DFT results

- ZrSi₂S₆ [C2/c]: r2SCAN+rVV10 calculated smallest direct band-gap energy Eg,dir 1.73 eV
- La₄Fe₆O₁₅ [Cm]: HSE06 calculated smallest direct band-gap energy Eg,dir 3.40 eV
- Mn₃ClF₅ [Cmmm]: r2SCAN+U calculated band-gap energy 3.44 eV
- Th3Mo2Os5 [R-3m]: r²SCAN formation energy per atom -0.09 eV/atom
- MgCr(CO₃)₂ [P2/c]: r2SCAN+U+rVV10 mean atomic volume 9.6 A^3/atom
- TlAsTe2 [R-3m]: r2SCAN+rVV10 calculated band-gap energy 0.29 eV; vs experimental value: TlAsTe2 (amorphous): optical gap = 0.62 eV (300 K)
- Ag₄WTe₄ [P1̄]: r2SCAN+rVV10 ρ 8.37 g/cm3, ΔE vs. competing phases 41 meV/atom, E_coh 3.51 eV/atom, density of states at the Fermi level 0.10 per eV per atom
- ScRh₃O₆ [Pc]: r²SCAN mean atomic volume 10.3 A^3/atom
- Ba₃Sc₂Cr₂P₂O₅ [I4/mmm]: r²SCAN highest magnetic moment on any atom 2.92 μ_B, saturation magnetization 0.00 T, modulus of the electron spin polarization P(EF) 0.00 %, energy of the lowest non-ferromagnetic order relative to the ferromagnetic state -114 meV per magnetic atom
- Sr₃Fe₂B₄C₄AsP [Aea2], double counting: fixed, bands: pbesol, kelvin: 600: PBEsol+DMFT at 600 K with a fixed double counting, paramagnetic calculated paramagnetic-phase band gap from dynamical mean-field theory 0.0 eV, m*/m_band (DMFT) 2.13, Sommerfeld coefficient γ per formula unit from DMFT 16.7 mJ/(mol K²), max. long-lived local moment mz (DMFT, PM phase) 0.89 μ_B, maximum instantaneous local moment along a single axis (DMFT) 2.01 μ_B
- FeGaPo2 [P2/c]: r²SCAN magnetic moment per atom 0.00 μ_B/atom
- Cd3BeTe4 [Cmc21]: HSE06, with r2SCAN's spin-orbit correction calculated energy gap of the cell's light-absorbing material 1.75 eV
- TaVO₃F₄ [P3m1]: the RPA on formation and cohesion (on r2SCAN's orbitals) formation energy in the random phase approximation -2.82 eV/atom
- BaYGe₂ [Pmmn]: r²SCAN mean atomic volume 27.8 A^3/atom
- CoTe₂ [P3̄m1]: r²SCAN mean atomic volume 23.2 A^3/atom; vs experimental value: CoTe2 (Pnnm): volume = 21.60 Å³/atom (diffraction)
- Ni₂GeO₄ (311) surface [Fd3̄m]: r2SCAN+U γ_surf 1.84 J m⁻²
- Ca₂Au₂O₃ [Pmm2]: r²SCAN ΔE vs. competing phases 79 meV/atom, density of states at the Fermi level 0.11 per eV per atom
- SrGePN₃ [I4̄]: r²SCAN formation energy per atom -0.67 eV/atom
- BaZrSnO₅ [Cm]: r²SCAN formation energy per atom -2.84 eV/atom
- CdCo₃S₄ [P4̄3m]: r²SCAN formation energy per atom -0.54 eV/atom
- Cs7LiSn8 [Pa-3]: r²SCAN formation energy per atom -0.42 eV/atom
- Mn4Ir3Al [I-4m2]: r²SCAN ρ 12.37 g/cm3, ΔE vs. competing phases 97 meV/atom, E_coh 5.21 eV/atom, density of states at the Fermi level 0.35 per eV per atom
- LiTiO2 [Cm]: r²SCAN highest magnetic moment on any atom 0.59 μ_B, saturation magnetization 0.00 T, energy of the lowest non-ferromagnetic order relative to the ferromagnetic state -17 meV per magnetic atom
- BaCu₂S₂ [I4/mmm]: an optimally tuned hybrid (PBE-based) tuned fraction of short-range exact exchange 25.7 %, mean-square spread of the Wannier orbital chosen for optimal tuning 0.66 Å²
- Ge₃WN₄ [P3m1]: r²SCAN formation energy per atom -0.01 eV/atom
- CoSnF₄ [C2/c]: r2SCAN+U+rVV10 ρ 5.36 g/cm3, ΔE vs. competing phases 19 meV/atom
- YV4O8 [P21/c]: r²SCAN modulus of rigidity 85 GPa, elastic modulus (E) 223 GPa
- ordered Hf₀.₂₅Zr₀.₇₅O₂ [P1̄]: HSE06 calculated band-gap energy 5.29 eV
- elpasolite Cs₂AgSbCl₆ (111) surface, another cut: r²SCAN (remark: may be polar) γ_surf 0.34 J m⁻²
- Mo₂Mn₃Ge [P6₃/mmc], double counting: fixed, bands: r2scan, kelvin: 600: r2SCAN+DMFT at 600 K with a fixed double counting magnetic-ion contribution to the states at the poorer edge of the DMFT gap (0 if there is no gap or a wide band sets it) 0.00 %
- lautite (CuAsS) [Pnma]: r²SCAN bulk modulus B 76 GPa
- CsBa₃V₇RuAs₈ [C2]: r²SCAN mean atomic volume 22.3 A^3/atom